* YbRhIn (space group Pnma): DFT-r2SCAN electrons per atom (filled shells, Yb 5d) 1.8, band centre from the Fermi level (filled shells, Yb 5d) -2.83 eV, electrons per atom (filled shells, Yb 4f) 13.7, band centre from the Fermi level (filled shells, Yb 4f) -0.31 eV, electrons per atom (filled shells, Rh 4d) 8.5, band centre from the Fermi level (filled shells, Rh 4d) -2.13 eV
* AgVI3 (space group R-3): r2SCAN+U+rVV10 hole mass (in the ab plane) 2.0 m_e, hole mass (along c) 6.5 m_e
* Zn3PBr2F (space group Pm): r2SCAN+rVV10 energy above hull 57 meV/atom, cohesive energy 2.82 eV/atom, density 3.84 g/cm³
* Mg5NiZn4 (space group P4/mmm): DFT-r2SCAN resistivity times mean free path along worst axis 12.7 ×10⁻¹⁶ Ω m²
* Ta2O3(SeO3)2 (space group P21/c): DFT-r2SCAN volume 14.5 Å³ per atom
* EuCo2P2 (space group I4/mmm): DFT-r2SCAN site moments (Eu) 6.73 μB, site moments (Co) 0.64 μB [lab value: ordered moment = 6.9 μB (for Eu, give or take 0.1, at 15 K, by neutron diffraction, on a single crystal)]
* AgCr4SnSe8 (space group F-43m): DFT-r2SCAN log moment slope with log volume 0.52, hydrostatic bulk modulus 67.5 GPa
* Li2DyErS4 (space group P2/m): DFT-r2SCAN mean Bader basin volume (Li) 3.9 Å³, mean Bader basin volume (Dy) 15.2 Å³, mean Bader basin volume (Er) 14.5 Å³, mean Bader basin volume (S) 30.9 Å³
* Ti6InSb (space group Amm2): DFT-r2SCAN field gradient Vzz (In) -1.31 ×10²¹ V/m², field gradient's asymmetry (In) 0.42, quadrupole coupling size (In) 24.5 MHz, highest NQR line (In) 4.02 MHz, field gradient Vzz (Sb) 2.85 ×10²¹ V/m², field gradient's asymmetry (Sb) 0.74
* barium acetylide (BaC2) (space group C2/c): GW (G₀W₀@r2SCAN) calculated band gap 4.28 eV
* Ni7SnAs2 (space group I4/mmm): DFT-r2SCAN states at Fermi level with spin-orbit coupling 0.53 per eV per atom
* Rb6Ag2O (space group P63mc): DFT-r2SCAN nearest neighbours (Rb–O) 2.71 Å, nearest neighbours (Rb–Ag) 3.93 Å
* NiTaO4 (space group P2/c): r2SCAN+U elastic constant (C11) 279 GPa, elastic constant (C12) 156 GPa, elastic constant (C13) 143 GPa, elastic constant (C22) 322 GPa, elastic constant (C23) 95.4 GPa, elastic constant (C33) 313 GPa
* Pt7ZnGe2 (space group I4/mmm): DFT-r2SCAN plasma frequency 3.80 eV, rms Fermi velocity 4.23 ×10⁵ m/s, resistivity times mean free path 16.5 ×10⁻¹⁶ Ω m², lowest plasma frequency 3.69 eV, highest plasma frequency 3.85 eV, resistivity times mean free path along best axis 16.3 ×10⁻¹⁶ Ω m²
* AsI3F6 (space group P-1): r2SCAN+rVV10 electrons per atom (filled shells, As 4s) 0.6, band centre from the valence band top (filled shells, As 4s) -11.21 eV, electrons per atom (filled shells, As 4p) 0.9, band centre from the valence band top (filled shells, As 4p) -7.46 eV, electrons per atom (filled shells, I 5p) 4.6, band centre from the valence band top (filled shells, I 5p) -2.08 eV
* ZrFeGe2 (space group Pbam): DFT-r2SCAN net moment 0.00 μB per atom